compound; space group; system; functional; remark; result; experiment
W3Mo5; Pmm2; Cr substituting for Mo (site 4 of 5), 5% Cr; r2SCAN; -; "lattice constant a 3.148 Å; lattice constant b 4.457 Å; lattice constant c 8.909 Å; mean distance from the doped site to its 8 nearest neighbours 2.703 Å; change in volume per atom -0.712 %"; -
In2STe2; #43; -; PBEsol; -; "lattice constant a 10.98 Å; lattice constant b 11.12 Å; lattice constant c 13.11 Å"; -
ordered InSe0.5S0.5; #187; substitutional phosphorus impurity at the selenium site (P_{Se}), 12.5% P doping; rev-vdW-DF2; -; "lattice constant a 3.994 Å; lattice constant c 16.38 Å; mean distance from the doped site to its 3 nearest neighbours 2.511 Å; change in volume per atom -0.328 %"; -
ordered Ba0.5Sr0.5O; #187; substitutional nitrogen impurity at the oxygen site (N_{O}), substitution level 1/18; r2SCAN; -; "lattice constant a 3.684 Å; lattice constant c 6.421 Å; mean distance from the doped site to its 6 nearest neighbours 2.709 Å; change in volume per atom 0.760 %"; -
Ti2Cu3Si; P63/mmc; -; PBEsol; -; "lattice constant a 4.843 Å; lattice constant c 7.706 Å; density 6.673 g/cm³; mean distance to the nearest neighbour 2.504 Å; shortest distance between two atoms 2.378 Å"; -
gold antimonide AuSb; #166; substitutional bismuth impurity at the antimony site (Bi_{Sb}), substitution level 1/14; r2SCAN; -; "lattice constant a 4.133 Å; lattice constant c 19.21 Å; mean distance from the doped site to its 3 nearest neighbours 2.835 Å; change in volume per atom 0.704 %"; -
cinnabar-type HgSe; -; substitutional sodium impurity at the mercury site (Na_{Hg}), substitution level 1/12; r2SCAN; -; "lattice constant a 4.323 Å; lattice constant c 10.03 Å; mean distance from the doped site to its 2 nearest neighbours 2.833 Å; change in volume per atom -3.218 %"; -
FePtNi2; P4/mmm; Pd substituting for Ni, 1 in 16; PBEsol; -; "lattice constant a 3.646 Å; lattice constant c 3.644 Å; mean distance from the doped site to its 12 nearest neighbours 2.621 Å; change in volume per atom 1.208 %"; -
ytterbium rhodium antimonide Yb4Rh7Sb6; #229; substitutional indium impurity at the antimony site (In_{Sb}), substitution level 1/24; r2SCAN; -; "lattice constant a 8.717 Å; mean distance from the doped site to its 5 nearest neighbours 2.761 Å; change in volume per atom -0.044 %"; -
TaNbCrRu; -; (110) film, about 11 Å thick; PBEsol; -; "lattice constant a 4.372 Å; lattice constant b 6.225 Å; mean distance to the nearest neighbour 2.593 Å; height between the outermost atoms 8.804 Å"; -
niobium telluride Nb3Te; #223; substitutional selenium impurity at the tellurium site (Se_{Te}), substitution level 1/8; r2SCAN; -; "lattice constant a 5.253 Å; mean distance from the doped site to its 12 nearest neighbours 2.905 Å; change in volume per atom -0.956 %"; -
CsO3Cl; #160; substitutional sulfur impurity at the chlorine site (S_{Cl}), substitution level 1/7; r2SCAN; -; "lattice constant a 6.415 Å; lattice constant c 8.189 Å; mean distance from the doped site to its 3 nearest neighbours 1.476 Å; change in volume per atom 0.171 %"; -
TlSe-type KInS2; -; -; HSE06; -; "lattice constant a 7.875 Å; lattice constant c 6.729 Å; density 3.470 g/cm³; mean distance to the nearest neighbour 2.710 Å; shortest distance between two atoms 2.491 Å"; a = 7.769, c = 6.672 Å (TlSe type, normal conditions)
KCdN3O6; R3; -; HSE06; -; "lattice constant a 7.673 Å; lattice constant c 9.168 Å"; a = 7.589 Å (295 K, X-ray powder diffraction)
Mg2PbMnO6; R3; Li substituting for Mg (site 1 of 2), 1 in 8; r2SCAN; -; "lattice constant a 5.184 Å; lattice constant c 13.77 Å; mean distance from the doped site to its 6 nearest neighbours 2.127 Å; change in volume per atom -0.630 %"; -
SrPt2ZnGe; -; (100) film, about 9 Å thick (on the ordered crystal's own axes); PBEsol; -; "lattice constant a 4.337 Å; lattice constant b 10.41 Å; mean distance to the nearest neighbour 2.610 Å; height between the outermost atoms 6.682 Å"; -
Cr4Fe intermetallic; #87; -; r2SCAN; -; "lattice constant a 6.299 Å; lattice constant c 2.844 Å; density 7.766 g/cm³; mean distance to the nearest neighbour 2.431 Å; mean distance from Fe to its 14 nearest neighbours 2.615 Å"; -
magnesium platinum phosphide MgPt5P; #123; substitutional lead impurity at the magnesium site (Pb_{Mg}), substitution level 1/4; r2SCAN; -; "lattice constant a 3.933 Å; lattice constant c 7.005 Å; mean distance from the doped site to its 12 nearest neighbours 2.873 Å; change in volume per atom 1.876 %"; -
Pt3Ag4; R3; Mg substituting for Ag (site 1 of 2), 1 in 16; r2SCAN; -; "lattice constant a 7.514 Å; lattice constant c 6.979 Å; mean distance from the doped site to its 12 nearest neighbours 2.836 Å; change in volume per atom -0.101 %"; -
cubic Y2O3; -; substitutional lutetium impurity at the yttrium site (Lu_{Y}) (site 2 of 2), substitution level 1/16; PBEsol; -; "lattice constant a 10.53 Å; mean distance from the doped site to its 6 nearest neighbours 2.237 Å; change in volume per atom -0.409 %"; -
L12 Pt3In; #221; substitutional lead impurity at the indium site (Pb_{In}), 25% Pb doping; r2SCAN; -; "lattice constant a 4.034 Å; mean distance from the doped site to its 12 nearest neighbours 2.880 Å; change in volume per atom 1.505 %"; -
zirconium gold germanide Zr4AuGe; #124; -; r2SCAN; -; "lattice constant a 6.701 Å; lattice constant c 5.526 Å; density 8.492 g/cm³; mean distance to the nearest neighbour 2.829 Å; shortest distance between two atoms 2.763 Å"; -
Ti3Co4Zn intermetallic; #166; substitutional niobium impurity at the titanium site (Nb_{Ti}) (14-fold site), substitution level 1/12; r2SCAN; -; "lattice constant a 4.163 Å; lattice constant c 20.46 Å; mean distance from the doped site to its 14 nearest neighbours 2.738 Å; change in volume per atom 0.868 %"; -
TaIr intermetallic; #51; substitutional niobium impurity at the tantalum site (Nb_{Ta}) (site 2 of 2), 8.33% Nb doping; r2SCAN; -; "lattice constant a 13.77 Å; lattice constant b 2.862 Å; lattice constant c 4.828 Å; mean distance from the doped site to its 12 nearest neighbours 2.822 Å; change in volume per atom 0.005 %"; -
V2MnCo9 intermetallic; #123; -; r2SCAN; doubtful; "lattice constant a 3.537 Å; lattice constant c 10.75 Å"; -
palladium silver selenide Pd5AgSe; #123; -; r2SCAN; -; "lattice constant a 4.002 Å; lattice constant c 7.080 Å"; -
CaMgY2 intermetallic; #123; -; r2SCAN; -; "lattice constant a 3.789 Å; lattice constant c 9.129 Å; density 3.068 g/cm³; mean distance to the nearest neighbour 3.379 Å; shortest distance between two atoms 3.242 Å"; -
barium calcium zinc sulfide BaCaZnS3; #63; -; r2SCAN; -; "lattice constant a 4.081 Å; lattice constant b 13.66 Å; lattice constant c 10.61 Å"; -
CdIrRhAl intermetallic; #216; -; r2SCAN; -; "lattice constant a 6.211 Å; density 12.04 g/cm³; mean distance to the nearest neighbour 2.690 Å; mean distance from Cd to its 8 nearest neighbours 2.690 Å"; -
ordered Hf0.5Ti0.5Zn; #123; substitutional tungsten impurity at the titanium site (W_{Ti}), substitution level 1/8; r2SCAN; -; "lattice constant a 3.198 Å; lattice constant c 6.396 Å; mean distance from the doped site to its 8 nearest neighbours 2.738 Å; change in volume per atom -0.296 %"; -
LaPt4Pd intermetallic; #187; substitutional lithium impurity at the palladium site (Li_{Pd}), substitution level 1/6; r2SCAN; -; "lattice constant a 5.394 Å; lattice constant c 4.411 Å; mean distance from the doped site to its 6 nearest neighbours 2.673 Å; change in volume per atom -0.268 %"; -
TaPd2Au6 intermetallic; #12; -; r2SCAN; -; "lattice constant a 12.55 Å; lattice constant b 3.948 Å; lattice constant c 6.486 Å; density 17.21 g/cm³; mean distance to the nearest neighbour 2.806 Å; β of the conventional cell 108.9 °"; -